Simulation summary

| Compound | Symmetry | Case | Functional | Remark | Result | observed |
|---|---|---|---|---|---|---|
| Mg2Pd4Sn3 | C2/m | - | GGA-PBEsol | - | bulk modulus 108 GPa | - |
| ordered Mg0.5Zn0.5S | Pnma | (001) surface, 20.6 Å thin film | PBEsol+D3(BJ) | - | electron affinity (EA) 3.6 eV | - |
| Ir3Ni7 | C2/m | (100) surface, 12.6 Å thin film | v2-sregTM | - | work function 4.7 eV | - |
| BaZrGeO5 | C2/c | Al substituting for Ge, 1 in 4 | HSE | - | energy of substitution -0.9 eV | - |
| ordered In0.4Al0.6P | R3m | - | r²SCAN | - | volume per atom 22 Å³ per atom | - |
| Pd3In | Pm-3m | Ge substituting for In, 1 in 8 | GGA-PBEsol | - | energy of substitution 0.2 eV | - |
| Ag3SiTe4 | I-42m | Ga dopant on a Si site, sublattice concentration 1/5 | r2SCAN+SOC | doubtful: it includes the strain energy of another functional's geometry | energy of substitution -0.5 eV | - |
| alpha-quartz GeO2 | P3121 | (10-11) surface, 13.8 Å film | AM05 | doubtful: it includes the strain energy of another functional's geometry | surface energy per unit area 1.2 J/m2 | - |
| CaPdMnGe2 | I-4m2 | (100) surface, 8.3 Å thin film | HSE | - | net magnetization 0.8 μB/atom | - |
| FeCo4Al3 | P4/mmm | neutral Fe-site vacancy, 32-atom simulation cell | PBEsol+DMFT | - | long-time d-shell moment in the paramagnet (maximum over sites) 2.497 μ_B; max. instantaneous d moment 2.732 μ_B | - |
| In5GaAs2Sb4 | P1 | Se substituting for As, 1 in 6 | r²SCAN | - | lattice parameter a 6.319 angstrom; unit-cell parameter b 7.746 angstrom; lattice parameter c 9.065 angstrom; ⟨d⟩ from the doped site to its 4 NNs 2.750 angstrom; relative change in mean atomic volume 0.891 % | - |
| CdO | Fm-3m | As dopant on an O site, dopant: As, 6.25% | GGA-PBEsol | - | DOS within ~0.4 eV of EF 0.234 states/eV per atom | - |
| Pt2CuZn | R-3m | (11-20) surface, 4.1 Å thin film | HSE | - | work function 4.8 eV | - |
| V5As3 | C2/c | Ge substituting for As (next to 2 As and 8 V), 1 in 12 | mBEEF | doubtful: the average over energy may be far from the value at the Fermi level itself, and can even change the other way | DOS within ~0.4 eV of EF 0.703 states/eV per atom | - |
| Ti6CoSb2 | P-62m | neutral Sb-site vacancy, 27-atom simulation cell | LDA | - | DOS within ~0.4 eV of EF 1.226 states/eV per atom | - |
| Ca2AuO2Br | R-3m | neutral Au vacancy, 24-atom cell | DD-r2SCANH | - | theoretical largest energy gap near the Fermi level 3.036 eV; theoretical highest occupied to lowest unoccupied eigenvalue gap 0.690 eV; total spin moment per cell 1 μ_B; largest single-site spin moment (m_max) 0.511 μ_B | - |
| La2Zn2CdGa2 | C2/m | - | SevenNet-0 (machine-learned potential) | - | VRH shear modulus G 14.20 GPa; VRH-averaged elastic modulus E 39.38 GPa; largest normal-mode wavenumber at the simulation cell's Brillouin-zone center 148.9 1/cm; enthalpy of mixing ΔH_mix from the C2/m end members La2Zn3Ga2 and La2Cd3Ga2 -17.40 meV/atom; Poisson's ratio (Hill) 0.387; polycrystalline longitudinal elastic wave velocity vl 3.345 km/s | - |
| RuPdGa2 | P4/mmm | - | GGA-PBEsol | without LO-TO splitting | highest optical phonon frequency at Γ 235 1/cm | - |
| Sc3CuZn3Si2 | P31m | neutral Sc antisite on the Zn site, 27-atom simulation cell, with respect to the elemental phases | HSE | doubtful: it includes the strain energy of another functional's geometry | defect formation energy 1.0 eV | - |
| VPdNi4 | F-43m | Zn dopant on a Pd site, sublattice concentration 1/4 | PET-OMat-S (machine-learned potential) | - | energy of substitution -0.1 eV | - |
| MoRu4Co3 | Cmm2 | - | GGA-PBEsol | - | DOS within ~0.4 eV of EF 1.140 states/eV per atom; spin polarization ratio near the Fermi energy 0.37 %; largest single-site spin moment (m_max) 0.624 μ_B | - |
| NaCuF3 | Pnma | (001) surface, 10.7 Å thin film | r2SCAN+D4 | - | net magnetization 0.2 μB/atom | - |
| MgO8Cl2 | P21/c | neutral O-site vacancy (site 4 of 4), 44-atom simulation cell, with respect to the elemental phases | MS0 | doubtful: it includes the strain energy of another functional's geometry | defect formation energy 0.7 eV | - |
| Mg2Rh3Si | Cmmm | neutral Si antisite on the Mg site (next to 2 Mg, 8 Rh and 4 Si), 36-atom simulation cell, with respect to the elemental phases | GGA-PBEsol | - | defect formation energy -1.1 eV | - |
| CaMgSc4O8 | R3m | neutral Sc-site vacancy (6-fold site), 28-atom simulation cell | GGA-PBEsol | - | total spin moment per cell 3 μ_B; largest single-site spin moment (m_max) 0.588 μ_B | - |
| Sc2S3 | Fddd | (001) surface, 10.9 Å thin film | HSE | - | surface energy per unit area 0.5 J/m2 | - |
| Mn2AlGaGe2 | Imma | - | LDA | doubtful: it includes the strain energy of another functional's geometry | enthalpy of mixing ΔH_mix from the P4/nmm end members MnGaGe and MnAlGe -15.36 meV/atom | - |
| CrMn2SbO6 | P21/c | - | HSE | not the ground state | theoretical largest energy gap near the Fermi level 3.292 eV; theoretical highest occupied to lowest unoccupied eigenvalue gap 3.292 eV; largest single-site spin moment (m_max) 4.405 μ_B | ordered moment 4.8 μB (for Mn, 2 K, neutron powder diffraction) |
| Mg2B | C2/m | (100) surface, 10.8 Å film | LDA | - | work function 3.2 eV | - |
| La2YRhPd2Sn3 | - | (010) thin film, film thickness ca. 13 Å, Miller–Bravais indices {10-10} in the hexagonal parent, Lu substitution at the outermost La positions | HISS | - | work function 3.5 eV | - |
| Pt2Ag3 | R-3m | - | PET-MAD-S 1.6 (machine-learned potential) | - | volume per atom 16 Å³ per atom | - |
| Ge9Si7 | Cm | Al substituting for Ge (site 8 of 9), 1 in 18 | HSE | doubtful: it includes the strain energy of another functional's geometry | energy of substitution 0.8 eV | - |